Task: estimate the r²SCAN result for Na2HCl (R-3m).
Answer: volume 18 Å^3/atom

Q: What does PBE+U give for Sr2LuNi3O7 (Pmm2)?
A: The volume is 13 Å^3/atom.

Q: What does PBE+D3(BJ) give for zirconium disulfide (P-3m1) (biaxially strained by -1.5% in the (0001) plane)?
A: The volume is 21 Å^3/atom.

Q: What does SevenNet-0 (machine-learned potential) give for W2VSi6 (Fmmm)?
A: The volume is 13 Å^3/atom.

Task: estimate the PBE+D3(BJ) result for NbMoS2Se2 (P3m1).
Answer: volume 19 Å^3/atom

Q: What does GFN1-xTB (tight binding) give for SiGe (Iba2)?
A: The volume is 21 Å^3/atom.

Task: estimate the GGA-PBE result for CaY (Pm-3m) (ε_[110] = -3%, uniaxial).
Answer: volume 35 Å^3/atom

Q: What does GGA-PBEsol give for ScCu2GaO4 (P-3m1) (ε_[0001] = +1.6%, uniaxial)?
A: The volume is 12 Å^3/atom.

Task: estimate the Stillinger-Weber (force field) result for Cd5HgZn2Se8 (P3m1) (-1% uniaxial strain along [0001]).
Answer: volume 26 Å^3/atom

As measured, MgB2 (P6/mmm) has a volume of 9.68 Å³/atom (diffraction).
Task: estimate the SevenNet-0 (machine-learned potential) result for AlB2-type magnesium diboride.
Answer: volume 10 Å^3/atom

Q: What does LDA give for Mg4GeBr4 (P-43m)?
A: The volume is 28 Å^3/atom.

Task: estimate the GGA-PBE result for SrPbP (P-6m2).
Answer: volume 30 Å^3/atom

Q: What does MACE-MPA-0+D3(BJ) (machine-learned potential) give for AlB5N6 (R32) (biaxially strained by +2% in the (0001) plane)?
A: The volume is 10 Å^3/atom.

Task: estimate the SevenNet-0 (machine-learned potential) result for SrCuOS (Pmmm).
Answer: volume 18 Å^3/atom

When Ta3Sn (Pm-3n) is measured, the volume is 18.36 Å³/atom (diffraction).
Q: What does PET-OMAD-S (machine-learned potential) give for Ta3Sn (Pm-3n)?
A: The volume is 18 Å^3/atom.

Q: What does GGA-PBE give for PtNi4 (R-3m)?
A: The volume is 12 Å^3/atom.

Experiment gives NiFe (P4/mmm) a volume of 11.49 Å³/atom (diffraction).
Task: estimate the MEAM (force field) result for NiFe (Pmmm).
Answer: volume 12 Å^3/atom

Task: estimate the MACE-MPA-0 (machine-learned potential) result for Fe4GeSi3 (R3).
Answer: volume 11 Å^3/atom

Q: What does GGA-PBE give for KAgH2O2 (Amm2) (at 6 GPa)?
A: The volume is 12 Å^3/atom.

Q: What does PET-MAD-S 1.6 (machine-learned potential) give for SnPb4Si (P3m1) (4.5 GPa)?
A: The volume is 33 Å^3/atom.

Q: What does PBE+D3(BJ) give for Hf4S7Se (P3m1) (biaxially strained by -0.75% in the (0001) plane)?
A: The volume is 22 Å^3/atom.

Q: What does GGA-PBEsol give for MnZnS2 (Cm)?
A: The volume is 20 Å^3/atom.

Q: What does rev-vdW-DF2 give for Cs2CuInCl6 (Fm-3m)?
A: The volume is 27 Å^3/atom.

Task: estimate the r²SCAN result for Li2BaTa2O7 (I4/mmm) (ε_[110] = -1.5%, uniaxial).
Answer: volume 12 Å^3/atom

Q: What does RPBE give for La3Ge2N3O4 (Immm)?
A: The volume is 14 Å^3/atom.

Task: estimate the GGA-PBE result for Ba2Bi2O5 (P21/c) (biaxially strained by -1.2% in the (001) plane).
Answer: volume 19 Å^3/atom

Task: estimate the r²SCAN result for FeB-type TiSi (Pnma).
Answer: volume 15 Å^3/atom

Q: What does PET-OMat-S (machine-learned potential) give for orthorhombic MnNiGe (ε_[010] = +2.4%, uniaxial)?
A: The volume is 13 Å^3/atom.

As measured, Ti (Im-3m) has a volume of 17.68 Å³/atom (298 K, diffraction).
Q: What does optB88-vdW give for Ti (Im-3m)?
A: The volume is 17 Å^3/atom.

Q: What does SevenNet-l3i5 (machine-learned potential) give for CdGa2GeN4 (I-4) (-0.75% biaxial strain in the (001) plane)?
A: The volume is 13 Å^3/atom.

In experiments on CaCl2 (Pnnm), the volume is 28.09 Å³/atom (diffraction).
Q: What does GGA-PBEsol give for orthorhombic calcium chloride (Pnnm)?
A: The volume is 27 Å^3/atom.

Task: estimate the GGA-PBE result for YScAlN3 (I4mm).
Answer: volume 12 Å^3/atom